Simulation summary

rhombohedral Ge3Si3N8 (space group R3), neutral vacant N site (next to 1 Ge and 2 Si), 28-atom cell | DFT-PBE | calculated largest gap near E_F 1.016 eV | calculated HOMO-LUMO gap 0.355 eV
rhombohedral Sn4S7Te (space group R3m), neutral S on the Sn site (next to 5 S and 1 Te), 24-atom cell | PW91 | calculated largest gap near E_F 0.346 eV | calculated HOMO-LUMO gap 0.346 eV
LaTh3Zn2 (space group Fmm2), (110) surface, 4.8 Å film | r2SCAN+SOC (remark: doubtful) | N(E) within ~0.2 eV of E_F 1.331 states/eV per atom
trigonal AlCdSrSi2 (space group P3m1), (11-20)-oriented surface, 8.6 Å film | DFT-PBE | surface formation energy 0.7 J m⁻²
HfTiN (space group Cmmm), neutral N vacancy (next to 2 Hf and 4 Ti), 24-atom cell | DFT-PBE | N(E) within ~0.4 eV of E_F 0.563 states/eV per atom
LiNbO3-type lithium tantalate, neutral vacant Li site, 40-atom cell | DFT-PBE | average outward displacement of the defect's nearest neighbors 0.112 Å | maximum atomic displacement in the host lattice 0.148 Å
monoclinic BiSbSeTe2 (space group P21/m), isolated sheet, 1 layer | PBE+D3(BJ) | CBM depth below vacuum 4.4 eV
monoclinic manganese phosphorus trisulfide (MnPS3) (space group C2/m) | TPSS | maximum site-projected spin moment 4.252 Bohr magnetons; vs experiment: ordered moment 4.43 μB (for Mn, by neutron diffraction)
cubic Si7Ge (space group P-43m) | PET-MAD-S 1.6 (machine-learned potential) | aggregate shear-wave velocity V_S 4.451 km s⁻¹ | θ_D from the mean sound velocity 537.1 K
cubic Ga4As3N (space group P-43m) | DFT-PBEsol (remark: doubtful) | N(E) within ~0.4 eV of E_F 0.109 states/eV per atom
monoclinic lithium hafnate (Li2HfO3) (space group C2/m), (100)-oriented surface, 9.3 Å film | HSE06@PBE | calculated band gap 6.1 eV
rhombohedral Fe6CoPt (space group R-3m), neutral vacant Pt site, 32-atom cell, from the pure elements | DFT-r2SCAN (remark: doubtful: it includes the strain energy of another functional's geometry) | formation energy E_f 2.6 eV
anhydrite (calcium sulphate), (001)-oriented surface, 10.5 Å film | DFT-HSE06 | calculated direct gap E_g,dir 7.806 eV
aluminium tantalate (AlTaO4), thin (001)-oriented layer, about 10 Å thick, with Se for the outermost O | DFT-PBEsol | ionisation energy 6.0 eV
orthorhombic Al3P2As (space group Imm2), (010)-oriented surface, 17.6 Å film | TPSS (remark: doubtful: it includes the strain energy of another functional's geometry) | surface formation energy 0.9 J m⁻²
LiNbO3-type nickel(II) titanate | DFT-r2SCAN (remark: not the ground state) | largest normal-mode wavenumber at the simulation cell's Brillouin-zone center 766.2 cm⁻¹ | maximum site-projected spin moment 1.623 Bohr magnetons; vs experiment: NiTiO3 (R-3): ordered moment 2.25 μB (powder, for Ni, neutron diffraction)